trigonal ordered Ga<sub>0.5</sub>Al<sub>0.5</sub>P<sub>0.5</sub>As<sub>0.5</sub> (space group P3m1), +0.5% biaxial strain in the (0001) plane by PET-OMat-S (machine-learned potential) -> cell volume per atom 22.4 Å³ per atom
monoclinic Ni<sub>3</sub>Pd<sub>3</sub>FeMn (space group P2/m) by MACE-MPA-0 (machine-learned potential) -> cell volume per atom 13.3 Å³ per atom
hexagonal GaIr<sub>2</sub>As (space group P-6m2) by DFT-PBE -> cell volume per atom 16.7 Å³ per atom
orthorhombic MnTe (space group Cmcm) by DFT-PBEsol (remark: doubtful) -> cell volume per atom 21.3 Å³ per atom [measured: MnTe (P63/mmc): volume = 25.20 Å³/atom (diffraction)]
face-centered cubic Al, +2% biaxial strain in the (001) plane by PBEsol+D3(BJ) -> cell volume per atom 16.0 Å³ per atom [measured: unstrained Al (Fm-3m): volume = 16.60 Å³/atom (diffraction)]
BaCd2CSe (space group P3m1, #156) by DFT (LDA) -> cell volume per atom 22.3 Å³ per atom
alpha-SnO by rev-vdW-DF2 -> cell volume per atom 17.9 Å³ per atom [measured: volume = 17.48 Å³/atom (diffraction)]
anatase HfO<sub>2</sub> by MACE-MPA-0 (machine-learned potential) -> cell volume per atom 14.2 Å³ per atom [measured: HfO2 (P21/c): volume = 11.53 Å³/atom (diffraction)]
rhombohedral ordered Hf<sub>0.6</sub>Zr<sub>0.4</sub>O<sub>2</sub> (space group R-3m), at 16 GPa by DFT-PBEsol -> cell volume per atom 10.1 Å³ per atom
monoclinic Nb<sub>3</sub>Ti<sub>2</sub>HfN<sub>6</sub> (space group C2/m), +1% uniaxial strain along [001] by DFT-PBEsol -> cell volume per atom 10.3 Å³ per atom
monoclinic ordered InAs<sub>0.75</sub>Sb<sub>0.25</sub> (space group Cm), +2% biaxial strain in the (001) plane by DFT-PBEsol -> cell volume per atom 30.4 Å³ per atom
rock-salt CaTe, +1% uniaxial strain along [001] by DFT-r2SCAN -> cell volume per atom 32.8 Å³ per atom [measured: unstrained CaTe (Fm-3m): volume = 31.93 Å³/atom (diffraction)]
orthorhombic CsO<sub>3</sub>Cl (space group Pnma), +2.4% biaxial strain in the (001) plane by PET-OMat-S (machine-learned potential) -> cell volume per atom 24.9 Å³ per atom [measured: unstrained CsO3Cl (R3m): volume = 19.67 Å³/atom (298 K, diffraction)]
orthorhombic PdNi<sub>3</sub> (space group Cmmm), at 4 GPa by MEAM (force field) -> cell volume per atom 12.0 Å³ per atom
hexagonal ordered CaS<sub>0.5</sub>Se<sub>0.5</sub> (space group P-6m2) by DFT-PBEsol -> cell volume per atom 29.1 Å³ per atom
ZrHfO4 (space group Cmmm) by PET-OMat-S (machine-learned potential) -> cell volume per atom 12.9 Å³ per atom
tetragonal NbO<sub>2</sub> (space group I4<sub>1</sub>/amd) by MACE-MPA-0 (machine-learned potential) -> cell volume per atom 12.8 Å³ per atom [measured: NbO2 (I41/a): volume = 11.68 Å³/atom (diffraction)]
triclinic MoKS<sub>2</sub> (space group P-1), -1% uniaxial strain along [100] by DFT-PBE -> cell volume per atom 19.9 Å³ per atom
SnGe2O6 (space group C2), -1.2% biaxial strain in the (001) plane by DFT-r2SCAN -> cell volume per atom 14.4 Å³ per atom
face-centered cubic Pd, -3% biaxial strain in the (110) plane by DFT-PBEsol -> cell volume per atom 14.2 Å³ per atom [measured: unstrained Pd (Fm-3m): volume = 14.71 Å³/atom (diffraction)]
Al4Se3S (space group P3m1) by PBE+D3(BJ) -> cell volume per atom 23.8 Å³ per atom
orthorhombic ordered Zr<sub>0.5</sub>Ti<sub>0.5</sub>NI (space group Pmm2), -2.4% uniaxial strain along [100] by optB88-vdW -> cell volume per atom 22.7 Å³ per atom
trigonal ordered Hg<sub>0.5</sub>Zn<sub>0.5</sub>S<sub>0.5</sub>Se<sub>0.5</sub> (space group P3m1) by DFT (LDA) -> cell volume per atom 23.2 Å³ per atom
tetragonal Pb<sub>4</sub>HgPt (space group I422) by DFT-PBE -> cell volume per atom 27.2 Å³ per atom
CaF2-type CoSi<sub>2</sub>, +1.2% uniaxial strain along [111] by DFT-PBEsol -> cell volume per atom 12.6 Å³ per atom [measured: unstrained CoSi2 (Fm-3m): volume = 12.87 Å³/atom (diffraction)]
cubic ordered Ba<sub>0.5</sub>Sr<sub>0.5</sub>Ti<sub>0.5</sub>Zr<sub>0.5</sub>O<sub>3</sub> (space group F-43m), -2.4% biaxial strain in the (001) plane by CHGNet 0.3.0 (machine-learned potential) -> cell volume per atom 13.4 Å³ per atom
orthorhombic ordered Ta<sub>0.75</sub>Nb<sub>0.25</sub>P (space group Pmm2) by PET-OMat-S (machine-learned potential) -> cell volume per atom 16.0 Å³ per atom
monoclinic HfSi<sub>3</sub>O<sub>8</sub> (space group C2/m) by CHGNet 0.3.0 (machine-learned potential) -> cell volume per atom 9.1 Å³ per atom
monoclinic VNa<sub>3</sub>P<sub>2</sub>O<sub>8</sub> (space group C2/c) by PBE+U -> cell volume per atom 11.8 Å³ per atom
tetragonal HfCe<sub>3</sub>O<sub>8</sub> (space group P4/mmm) by MACE-MPA-0 (machine-learned potential) -> cell volume per atom 12.9 Å³ per atom
monoclinic AlGa<sub>4</sub>InN<sub>6</sub> (space group Cm), -1% uniaxial strain along [100] by GFN1-xTB (tight binding) -> cell volume per atom 13.4 Å³ per atom
tetragonal GdLiOS (space group P4/nmm), -1% biaxial strain in the (001) plane by DFT-PBE -> cell volume per atom 16.0 Å³ per atom